Within HSEsol, SmZnAsO [R-3m, No. 166] (remark: 4f moments left out) is found to have a magnetic moment of 0.00 μB per atom.

Within DFT (r2SCAN), NiTeO3 (nickel(II) tellurite) [Pnma, No. 62] (start: r²SCAN) is found to have a band gap of the r2SCAN run from which G0W0 starts of 2.17 eV.

Ba6Y6CoPd24Zn8 [Pm-3m, No. 221] was studied in r²SCAN, where its formation energy equals -0.68 eV per atom.

NiIrSi4(1 1 2) [I41/amd, No. 141] was studied in r²SCAN, where its adsorption energy of H by r2SCAN equals -0.23 eV, its adsorption energy of CO by r2SCAN equals -0.56 eV and its adsorption energy of H less that of CO by r2SCAN equals 0.33 eV.

Ru3BeO [P3m1, No. 156] (NM calculation) was studied in r²SCAN, where its calculated band gap equals 0.00 eV.

Within r2SCAN+rVV10, W5N6(0001) [P63/mcm, No. 193] is found to have a surface energy of 2.93 J/m².

Ce3Co11B4 [P6/mmm, No. 191] was studied in r²SCAN, where its volume equals 11.9 Å³ per atom. Experimentally, it has a volume of 12.15 Å³/atom (diffraction).

Within HSE06, LiAg2CuSi2S6 [Pc] is found to have a calculated band gap of 2.92 eV.

A neutral vacant Mn site in MnCoSi4 [P4/mmm, No. 123] (Mn-rich limit) was studied in r²SCAN, where its formation energy equals 0.69 eV.

Cs2InBr3F2 [P4/mmm, No. 123] was studied in the study of doping limits (r2SCAN+rVV10, against HSE06's band edges), where its n-type doping limit below the conduction-band bottom equals 0.76 eV.

Within r²SCAN, LiAlTi2O6 [R3, No. 146] is found to have a density of 3.90 g/cm³, an energy above competing phases of 25 meV/atom and a cohesive energy of 6.32 eV/atom.

RePt2 [P63/mmc] was studied in r²SCAN, where its magnetic moment equals 0.00 μB per atom.

HfO2 [Pca21] (ion: Cu, by: interstitial, directions: 1) was studied in a search for hops corrected in HSE06 (with a learned potential, which alone relaxed some or all structures), where its migration barrier for interstitial Cu along the easiest path, by HSE06 equals 1.19 eV.

Within r2SCAN+rVV10, Li2Te [Pnma] is found to have a shear modulus of 13 GPa and a Young's modulus of 34 GPa.

Ti3O [P6222, No. 180] was studied in r²SCAN, where its formation energy equals -1.49 eV per atom.

Si2TeSe3 [P42nm, No. 102] was studied in r2SCAN+rVV10, where its magnetic moment equals 0.00 μB per atom.